Calculations on the (110) surface of Fe2PtCo (Pmmm) (8.5 Å film) with DFT (PBE) yield a net magnetic moment of 2.0 μB/atom.

Calculations on CoPd3 (Pm-3m) with LDA (VWN) yield a net magnetic moment of 0.8 μB/atom. When CoPd3 (alloy, Fm-3m) is measured, the saturation moment per atom is 0.85 μB (magnetic induction).

Calculations on a (10-11)-oriented surface of Ni4 Pd1 (R-3m) (4.5 Å thin film) with DFT (r2SCAN) yield a work function of 4.8 eV.

With DFT (LDA), we obtain for a vanadium-for-molybdenum substitution in Mo1 Si2 (Fmmm) (doped at 1 in 9, biaxially strained by +0.75% in the (110) plane) (remark: doubtful) a density of states within about 0.4 eV of the Fermi level of 0.193 states/eV per atom.